First-principles data

HSE06@PBE run on ordered In0.5Al0.5P0.5Sb0.5 (P3m1), (11-20) face, thickness t = 4.2 Å finished: theoretical smallest direct gap = 2.506 eV
HSE06 run on YAlCO (P63mc), (11-20) surface, 3.4 Å film finished: theoretical smallest direct gap = 2.293 eV
GLLB-SC run on zinc telluride (ZnTe) (Pmmn) finished: theoretical smallest direct gap = 1.855 eV; vs lab value: ZnTe (F-43m): band gap = 2.26 eV (298 K)
HSE06 run on Bi2Ba4S (C2/m) finished: theoretical smallest direct gap = 0.815 eV, directionally averaged hole effective mass (harmonic mean) = 0.282 mₑ
HISS run on ordered Mg0.4Zn0.6S0.2Se0.8 (Imm2) finished: theoretical smallest direct gap = 3.249 eV, directionally averaged hole effective mass (harmonic mean) = 0.504 mₑ
HSE06 run on WCs2O2F4 (C2/m), (010) face, thickness t = 6.1 Å finished: theoretical smallest direct gap = 4.453 eV
HSE06+D3 run on ZrBrCl (P21/m), sheet, 1 layer finished: theoretical smallest direct gap = 1.149 eV, directionally averaged hole effective mass (harmonic mean) = 0.948 mₑ
r²SCAN run on ordered Cd0.25Zn0.75Se0.5Te0.5 (P3m1), (11-20) face, thickness t = 8.4 Å finished: theoretical smallest direct gap = 2.154 eV
TASK run on CdZn2SeTe2 (I-4m2), (100) surface, 6.4 Å film finished: theoretical smallest direct gap = 2.376 eV
HSE06 run on Na2ZnPH (P21/m), (010) surface, 9.9 Å film finished: theoretical smallest direct gap = 2.472 eV
PBEsol+D3(BJ) run on magnesium boronitride (Mg3BN3) (P63/m), (0001) face, thickness t = 8.9 Å finished: theoretical smallest direct gap = 2.183 eV
HSE06 run on MoLu2O6 (I-42m) finished: theoretical smallest direct gap = 5.275 eV
HSE06 run on ordered GeSe0.5Te0.5 (R3m), (11-20) face, thickness t = 6.1 Å finished: theoretical smallest direct gap = 1.272 eV
HSE06 run on ordered In0.5Al0.5S (C2), (100) face, thickness t = 15.0 Å finished: theoretical smallest direct gap = 1.716 eV
HSE06 run on TlHBr2 (I4/mcm) finished: theoretical smallest direct gap = 3.438 eV, directionally averaged hole effective mass (harmonic mean) = 0.606 mₑ
PBEsol run on AuK2Cs3As2, slab cut parallel to the (11-20) plane, about 9 Å thick, orientation given in the ordered crystal's axes, with silver in place of the outermost gold finished: theoretical smallest direct gap = 0.270 eV
HISS run on Cs2HgSnTe4 (I-42m) finished: theoretical smallest direct gap = 2.193 eV, directionally averaged hole effective mass (harmonic mean) = 0.596 mₑ
mTASK run on KBiO2 (C2/c), (100) surface, 12.8 Å film finished: theoretical smallest direct gap = 3.397 eV
HSE06 run on InCdLiSe3 (Cm), (010) face, thickness t = 4.2 Å finished: theoretical smallest direct gap = 3.128 eV
r2SCAN+D3(BJ) run on TeSe2 (R-3m) finished: theoretical smallest direct gap = 0.246 eV
HSE06 run on B2NP (Pmn21) finished: theoretical smallest direct gap = 1.512 eV, directionally averaged hole effective mass (harmonic mean) = 0.348 mₑ
r2SCAN+D4 run on AgInS2 (Pna21) finished: theoretical smallest direct gap = 0.981 eV; vs lab value: band gap = 1.98 eV (300 K, polarized electroreflectance)
HSE06 run on HgAg2GeS2Se2 (Fmm2), (110) face, thickness t = 11.5 Å finished: theoretical smallest direct gap = 1.765 eV
HSE06 run on InZnPS (R3m), (11-20) face, thickness t = 12.0 Å finished: theoretical smallest direct gap = 2.308 eV